Benchmark for GdCoSi (P4/nmm)

Lattice constant a: calculated: PBEsol 3.901 Å | lab: 3.975 Å (powder X-ray diffraction)
Lattice constant c: calculated: PBEsol 6.729 Å | lab: 6.746 Å (powder X-ray diffraction)